Simulation summary

Crystal	Symmetry	Functional	Incompressibility [GPa]	experiment
manganese orthogermanate	No. 62	r2SCAN+U	121	bulk modulus 123 GPa (olivine, powder, 300 K, high-pressure synchrotron x-ray diffraction)
Fe$_7$Mn$_6$	No. 139	r2SCAN	111	-
MoO3	R3m	r2SCAN	115	-
thortveitite-type calcium pyroarsenate	-	r2SCAN	88	-
Ca$_2$Li$_3$N$_3$Ni$_3$	No. 189	r2SCAN	78	-
Cu2MoSe4	I-42m	r2SCAN	22	-
Sc4GeS2	Cmcm	r2SCAN	95	-
lithium barium phosphate	No. 173	r2SCAN	73	-
H$_6$K$_2$O$_6$Ti	No. 148	r2SCAN	41	-
GeLi$_2$Te$_3$	No. 9	r2SCAN	23	-
YPtCu	Pnma	r2SCAN	122	-
inverse Heusler CoFe$_2$Si	No. 216	r2SCAN	216	-
AgGaS$_3$Zn	No. 8	r2SCAN	71	-
auric oxide	No. 43	r2SCAN	104	-
BeMgP$_4$Si$_2$	No. 82	r2SCAN+rVV10	90	-
Li$_5$S$_8$Ti$_3$	No. 166	r2SCAN	61	-
BaIr2In3	P6/mmm	r2SCAN+rVV10	95	-
CaSnTe$_2$	No. 166	r2SCAN+rVV10	43	-
HfScSi$_2$	No. 38	r2SCAN	132	-
Sc7V9O24	P1	r2SCAN+U	196	-
rock-salt SrTe	Fm-3m	r2SCAN	35	bulk modulus 40 GPa (powder, high-pressure X-ray diffraction)
B$_2$Co$_5$Si	No. 140	r2SCAN	247	-
rock-salt lanthanum monoxide	-	r2SCAN	135	-
Br$_2$O$_4$Sr$_3$Te	No. 38	r2SCAN	36	-